DFT results

HSE06 run on CuIn2PS2 in I-4m2 finished: calculated minimum direct band gap = 1.04 eV, calculated band gap with SOC = 1.04 eV, theoretical density = 4.69 g/cc, formation energy ΔEcp relative to the most competing phases = 15 meV per atom
r2SCANh run on SnNb2O6 in C2/c finished: calculated minimum direct band gap = 2.65 eV, theoretical density = 5.72 g/cc, formation energy ΔEcp relative to the most competing phases = -23 meV per atom
HSE06 run on BaCrReO6 in P312 finished: calculated minimum direct band gap = 2.47 eV, calculated band gap with SOC = 2.35 eV
HSE06 run on rubidium perchlorate (RbClO4) in Pnma finished: calculated minimum direct band gap = 8.02 eV
HSE06 run on ordered Mg0.5Cd0.5Se in Pna2_1 finished: calculated minimum direct band gap = 2.58 eV, theoretical density = 4.43 g/cc, formation energy ΔEcp relative to the most competing phases = 2 meV per atom
HSE06 run on Y3BiO7 in Cmcm finished: calculated minimum direct band gap = 3.12 eV, calculated band gap with SOC = 2.92 eV
r2SCANh run on Sr2Ti3O8 in Cmmm finished: calculated minimum direct band gap = 3.11 eV, calculated band gap with SOC = 2.78 eV, theoretical density = 4.93 g/cc, formation energy ΔEcp relative to the most competing phases = 41 meV per atom
HSE06 run on palmierite-type Ba3Nb2O8 in R-3m finished: calculated minimum direct band gap = 6.22 eV
HSE06 run on MgNiGe2O6 in R3 finished: calculated minimum direct band gap = 4.97 eV, calculated band gap with SOC = 4.85 eV
HSE06 run on vanadium pentoxide (V2O5) in P4/n finished: calculated minimum direct band gap = 2.56 eV [experiment: V2O5 (Pmmn): smallest direct gap 2.3 eV (powder, diffuse reflectance)]
HSE06 run on SrPbO2 in P2_1/c finished: calculated minimum direct band gap = 2.96 eV
HSEsol run on Cu2MgSiSe4 in Pmn2_1 finished: calculated minimum direct band gap = 2.14 eV, theoretical density = 4.76 g/cc, formation energy ΔEcp relative to the most competing phases = -10 meV per atom [experiment: density 4.676 g/cm³ (orthorhombic, single crystal, calculated from X-ray cell)]
HSE06 run on Cs3BAs2 in C2/c finished: calculated minimum direct band gap = 2.29 eV, calculated band gap with SOC = 2.12 eV, theoretical density = 3.86 g/cc, formation energy ΔEcp relative to the most competing phases = -52 meV per atom [experiment: Cs3BAs2 (monoclinic): band gap 1.8 eV (single crystal), density 3.929 g/cm³ (single crystal, X-ray density)]
HSE06 run on BaCu2O2 in I4_1/amd finished: calculated minimum direct band gap = 2.58 eV
HSE06 run on Sr3AsP2 in P-62m finished: calculated minimum direct band gap = 1.79 eV
HSE06+D3 run on ordered MoTe0.5Se1.5 in P3m1 finished: calculated minimum direct band gap = 1.60 eV, theoretical density = 7.78 g/cc, formation energy ΔEcp relative to the most competing phases = 20 meV per atom [experiment: MoTe0.5Se1.5 (alloy, P63/mmc): optical gap 1.42 eV (1 layer, photoluminescence peak)]